First-principles data

[r2SCAN] La2NiCuGe4 in C2, Ga substituting for Ge (site 2 of 4), 1 in 16: cell length a = 4.343 Å, lattice constant b = 17.06 Å, c-axis lattice parameter = 4.256 Å, mean dopant–neighbour distance over the 3 closest atoms = 2.481 Å, volume change per atom = 0.094 %
[r2SCAN] Sc4PtZn2Ga in R-3m, Lu substituting for Sc (8-fold site), 1 in 16: cell length a = 4.705 Å, c-axis lattice parameter = 22.95 Å, mean dopant–neighbour distance over the 8 closest atoms = 2.910 Å, volume change per atom = 0.768 %
[PBEsol] BaIrRhCu in R3m, No. 160: cell length a = 4.332 Å, c-axis lattice parameter = 16.23 Å
[r2SCAN] C15 TaV2 in Fd-3m, No. 227, Sb atom occupying a vanadium lattice site, 1 out of 16: cell length a = 7.155 Å, mean dopant–neighbour distance over the 6 closest atoms = 2.630 Å, volume change per atom = 2.227 %
[r2SCAN] BaIr2B2 in I4/mmm, No. 139: cell length a = 3.943 Å, c-axis lattice parameter = 11.45 Å, volumetric mass density = 10.13 g/cm³, average distance from each atom to its closest neighbor = 2.391 Å, shortest nearest-neighbor distance = 2.119 Å [observed: a = 3.935 Å]
[r2SCAN] HfSnS2Se2 in C2, No. 5: cell length a = 13.05 Å, lattice constant b = 7.495 Å, c-axis lattice parameter = 7.438 Å
[r2SCAN] RbKAgP in P21/m, No. 11: cell length a = 6.260 Å, lattice constant b = 6.010 Å, c-axis lattice parameter = 6.523 Å
[r2SCAN] molybdenum diphosphide (MoP2) in Cmc21, No. 36, Ta atom occupying a Mo lattice site, 1 out of 12: cell length a = 3.181 Å, lattice constant b = 11.21 Å, c-axis lattice parameter = 5.003 Å, mean dopant–neighbour distance over the 7 closest atoms = 2.529 Å, volume change per atom = 0.736 %
[r2SCAN] MgHg2Te3 in Imm2, No. 44, Be atom occupying a Mg lattice site, 1 out of 5: cell length a = 4.602 Å, lattice constant b = 13.73 Å, c-axis lattice parameter = 6.448 Å, mean dopant–neighbour distance over the 4 closest atoms = 2.495 Å, volume change per atom = -2.666 %
[r2SCAN] SnGe11 in Cm, No. 8, Sb atom occupying a Sn lattice site, 1 out of 4: cell length a = 17.78 Å, lattice constant b = 4.075 Å, c-axis lattice parameter = 8.157 Å, mean dopant–neighbour distance over the 4 closest atoms = 2.642 Å, volume change per atom = 0.664 %
[r2SCAN] K2Li2SeTe in P4mm: cell length a = 4.666 Å, c-axis lattice parameter = 7.499 Å
[r2SCAN] anti-Ruddlesden–Popper Ca4Bi2O, Cl atom occupying an O lattice site, 1 out of 5: cell length a = 4.797 Å, c-axis lattice parameter = 16.69 Å, mean dopant–neighbour distance over the 4 closest atoms = 2.657 Å, volume change per atom = 3.741 %
[r2SCAN] Ba2LaTaO6 in R-3, No. 148, Sn atom occupying a La lattice site, 1 out of 4: cell length a = 6.100 Å, c-axis lattice parameter = 14.78 Å, mean dopant–neighbour distance over the 6 closest atoms = 2.281 Å, volume change per atom = -2.002 %
[r2SCAN] chalcopyrite ZnSnP2 in I-42d, Si substituting for Zn, 1 in 8: cell length a = 5.707 Å, c-axis lattice parameter = 11.14 Å, mean dopant–neighbour distance over the 4 closest atoms = 2.252 Å, volume change per atom = 0.459 %
[r2SCAN] Zr4Ag in I4/m, No. 87: cell length a = 7.117 Å, c-axis lattice parameter = 4.296 Å, volumetric mass density = 7.214 g/cm³, average distance from each atom to its closest neighbor = 3.017 Å, shortest nearest-neighbor distance = 3.008 Å
[r2SCAN] Au2Cu2Sn in P4/mbm, No. 127, Al atom occupying a Sn lattice site, 1 out of 6: cell length a = 6.903 Å, c-axis lattice parameter = 3.394 Å, mean dopant–neighbour distance over the 4 closest atoms = 2.684 Å, volume change per atom = -1.463 %